We ran PET-OMAD-S (machine-learned potential) on Mg$_{4}$Zn$_{3}$O$_{7}$ (I4/mmm, no. 139) and found that its elastic constant C44 is 119.2 GPa, its Poisson's ratio (Hill average) is 0.255, its longitudinal speed of sound in a polycrystal is 7.788 km/s, its transverse speed of sound in a polycrystal is 4.469 km/s and its elastic Debye temperature is 697.1 K. We ran MACE-MPA-0 (machine-learned potential) on TaCo$_{3}$ (Pmmn, no. 59) and found that its lowest optical phonon at the zone centre (negative if imaginary) is 72.85 cm⁻¹. We ran PBEsol on NbMo$_{2}$ (Cmme, no. 67) (remark: without LO-TO splitting) and found that its top optical phonon is 261 cm⁻¹. We ran HSE06 on Al$_{5}$Sb$_{3}$As$_{2}$ (Cm, no. 8) (+0.75% isotropic strain within the (001) plane) and found that its computed smallest direct gap is 1.998 eV, its energy relative to the unstrained cell is 1.063 meV/atom and its mean in-plane stress, positive in tension is 0.846 GPa. We ran PBEsol on Ga3AsSb2 (Cmc21) and found that its lowest optical phonon at the zone centre (negative if imaginary) is 39.64 cm⁻¹, its mean lattice thermal conductivity at 300 K is 14.93 W/(m K) and its mean lattice thermal conductivity at 300 K with a single isotope of each element is 15.13 W/(m K). We ran vdW-DF-C09 on NaLuPo$_{2}$ (R-3m, no. 166) and found that its hole mass (harmonic mean over directions) is 0.183 m_e, its shear modulus (Hill average) is 20.39 GPa, its Young's modulus (Hill average) is 50.51 GPa, its elastic constant C11 is 68.88 GPa and its elastic constant C12 is 18.65 GPa. When Ca2PdInN (P4/mmm) is calculated with HSE06, the volume is 20.0 Å³ per atom. When BeSiB (F-43m, no. 216) is calculated with AM05, the energy of formation is 0.31 eV per atom. When ScAu$_{4}$ (C2/m, no. 12) is calculated with CHGNet 0.3.0 (machine-learned potential), the volume is 18.3 Å³ per atom. When Au2NiIn (I4/mmm) is calculated with r2SCAN, the volume is 16.5 Å³ per atom. We ran r2SCAN on GeO$_{2}$ (Pna2$_{1}$, no. 33) (remark: without LO-TO splitting) and found that its top optical phonon is 945 cm⁻¹. Experiment gives GeO2 (rutile, P42/mnm) a highest zone-centre phonon of 870 cm⁻¹ (single crystal, nonpolarized backscattering Raman). We ran PET-OMat-S (machine-learned potential) on MgZnIn (F-43m, no. 216) and found that its shear modulus (Hill average) is 20.95 GPa, its Young's modulus (Hill average) is 54.32 GPa, its elastic constant C11 is 68.36 GPa, its elastic constant C12 is 32.61 GPa, its elastic constant C44 is 23.28 GPa and its Poisson's ratio (Hill average) is 0.297. We ran HSE03 on Rb$_{2}$MnI$_{5}$Br (I4mm, no. 107) and found that its volume is 40.3 Å³ per atom. We ran rev-vdW-DF2 on Zr$_{3}$Pt$_{3}$Ge$_{2}$C (I-4m2, no. 119) and found that its computed smallest direct gap is 0.398 eV. We ran r2SCAN on SrMg$_{2}$Ag$_{4}$ (I4/mmm, no. 139) and found that its volume is 21.3 Å³ per atom. We ran PBEsol on Pt$_{2}$CuAu (I4/mmm, no. 139) and found that its resistivity at 300 K is 10.4 μΩ cm. When Sr$_{2}$InO$_{3}$F (P4/nmm, no. 129) is calculated with r2SCAN (remark: without LO-TO splitting), the top optical phonon is 657 cm⁻¹. We ran r2SCAN on Zn₄SSeTe₂ (No. 111) and found that its mean electron mass is 0.14 electron masses. We ran r2SCAN on Ca$_{2}$IrCdC (P4/mmm, no. 123) (keeping the Ca$_{2}$IrAgC lattice) and found that its mean distance to the nearest neighbour is 2.432 Å and its mean distance from the Cd site to its 22 nearest neighbours is 3.665 Å. We ran PBEsol on B2 RuGa (Pm-3m) and found that its highest zone-centre vibration of the computed cell is 263.5 cm⁻¹, its Poisson's ratio (Hill average) is 0.303, its longitudinal speed of sound in a polycrystal is 5.864 km/s, its transverse speed of sound in a polycrystal is 3.119 km/s and its elastic Debye temperature is 437.0 K. When Ga$_{4}$Al$_{3}$NP$_{6}$ (R3m, no. 160) is calculated with PET-MAD-S 1.6 (machine-learned potential), the volume is 18.9 Å³ per atom. We ran mBEEF on KBaP (F-43m) and found that its volume is 37.2 Å³ per atom. When BaAu$_{2}$Sn$_{2}$ (P2$_{1}$/m, no. 11) is calculated with PBEsol (remark: without LO-TO splitting), the top optical phonon is 155 cm⁻¹. We ran PBEsol on Ga$_{5}$PSb$_{4}$ (R3m, no. 160) and found that its volume is 26.8 Å³ per atom. We ran r2SCAN on MnVCo$_{6}$Ga$_{4}$ (C2/m, no. 12) (remark: doubtful) and found that its volume is 11.7 Å³ per atom. We ran PET-MAD-S 1.6 (machine-learned potential) on PdCu4Sn (F-43m) (remark: without LO-TO splitting) and found that its top optical phonon is 331 cm⁻¹. When RbPN$_{2}$ (Fd-3m, no. 227) is calculated with LDA, the volume is 12.8 Å³ per atom. When Ga$_{2}$AlP$_{2}$Sb (P3m1, no. 156) (P = 3 GPa) is calculated with MS2, the computed smallest direct gap is 0.266 eV. We ran PBEsol on Ti3GaN2 (P63/mmc) (remark: without LO-TO splitting) and found that its top optical phonon is 588 cm⁻¹. We ran r2SCAN+rVV10 on MoSSe (P2$_{1}$/m, no. 11) and found that its lowest optical phonon at the zone centre (negative if imaginary) is 132.1 cm⁻¹. When HfPt2Au (I4/mmm) is calculated with r2SCAN, the density is 19.09 g/cm³, the mean distance to the nearest neighbour is 2.863 Å and the mean distance from Pt to its 12 nearest neighbours is 2.866 Å. We ran GFN1-xTB (tight binding) on 2H-WSe$_{2}$ (applied [11-20]–[1-100] shear of +2.4%) and found that its lowest optical phonon at the zone centre (negative if imaginary) is 22.51 cm⁻¹.